MgZnTe2 [P-4m2] by PET-OMAD-S (machine-learned potential) -> energy of formation -0.6 eV/atom
Ge2BiInTe5 [R3m] by DFT-LDA -> energy of formation -0.2 eV/atom
InGa2P2Bi [P3m1] by PET-OMAD-S (machine-learned potential) -> energy of formation -0.1 eV/atom
Nb5TaP6 [P-6] by DFT (r2SCAN) -> energy of formation -0.6 eV/atom
NbNi9Zn2 [P4/mmm] by DFT (PBEsol) -> energy of formation -0.2 eV/atom
CsGeI2Br [P4/mmm] by r2SCAN+D3(BJ) -> energy of formation -1.2 eV/atom
NiPtCoAl [Pmmm] by PET-OMat-S (machine-learned potential) -> energy of formation -0.5 eV/atom
TaNb3N4 [Pmm2] by PET-OMAD-S (machine-learned potential) -> energy of formation -1.3 eV/atom
WSnTe4 [P2/m] by rev-vdW-DF2 -> energy of formation 0.0 eV/atom
Pb2SnTiO6 [Pmm2] by DFT (PBE) -> energy of formation -1.8 eV/atom
titanium aluminide [Pmmm], Pmmm ordering by SCAN (remark: doubtful: it includes the strain energy of another functional's geometry) -> energy of formation -0.2 eV/atom; vs lab value: TiAl (P4/mmm): formation enthalpy = -0.37519 eV/atom (from fcc Al and alpha-Ti)
MoHfN2 [P-6m2] by DFT (PBEsol) (remark: doubtful: it includes the strain energy of another functional's geometry) -> energy of formation -1.1 eV/atom
Mg2CdPI2Cl [P4/mmm] by PET-OMAD-S (machine-learned potential) -> energy of formation -0.8 eV/atom
HfTiSiGeO8 [Imm2] by DFT (PBEsol) -> energy of formation -2.8 eV/atom
PbGe2SiO8 [Cmmm] by DFT (PBEsol) -> energy of formation -1.7 eV/atom
beta-quartz silica by DFT (r2SCAN) -> energy of formation -3.0 eV/atom; vs lab value: SiO2 (amorphous): formation enthalpy = -903.49 kJ/mol (298.15 K)
InGa2Al3P6 [Pm] by DFT-LDA (remark: doubtful: it includes the strain energy of another functional's geometry) -> energy of formation -0.5 eV/atom
Pb3C2Ge [I-4m2] by DFT (PBE) -> energy of formation 1.1 eV/atom
CuPt [Pm-3m] by MACE-MPA-0 (machine-learned potential) -> energy of formation -0.1 eV/atom
Ni2ThSi2 [I4/mmm] by DFT (PBEsol) -> energy of formation -0.9 eV/atom
Sn2PbSi2 [R3m] by DFT (r2SCAN) -> energy of formation 0.3 eV/atom
InAsSTe2, nanosheet by PET-OMat-S (machine-learned potential) -> energy of formation -0.1 eV/atom
Au2ClI [P4mm] by DFT-LDA (remark: doubtful: it includes the strain energy of another functional's geometry) -> energy of formation 0.0 eV/atom
SrAl2TiO6 [R32] by PW91 -> energy of formation -2.8 eV/atom
RuTiBa2O6 [Fm-3m] by MACE-MPA-0 (machine-learned potential) -> energy of formation -2.6 eV/atom
Ni3Hf [R-3m] by DFT-LDA (remark: doubtful: it includes the strain energy of another functional's geometry) -> energy of formation -0.6 eV/atom; vs lab value: Ni3Hf (P63/mmc): formation enthalpy = -200 kJ/mol
CoIrMn2Ge2 [P-6m2] by DFT (PBEsol) -> energy of formation -0.2 eV/atom
AlGa3In2Sb6 [P3m1] by DFT (PBEsol) (remark: doubtful: it includes the strain energy of another functional's geometry) -> energy of formation -0.1 eV/atom
NbTiSiGe [Pmm2] by DFT (PBEsol) -> energy of formation -0.5 eV/atom
lithium hexafluoromanganate(IV) [P-42_1m] by DFT (PBEsol) -> energy of formation -2.4 eV/atom
PbTiO3 [Amm2] by DFT (r2SCAN) -> energy of formation -2.6 eV/atom; vs lab value: PbTiO3 (macedonite, P4mm): formation enthalpy = -1198.7 kJ/mol (298.15 K)
GaCoMn2N [P4/mmm] by DFT (PBE) -> energy of formation -0.3 eV/atom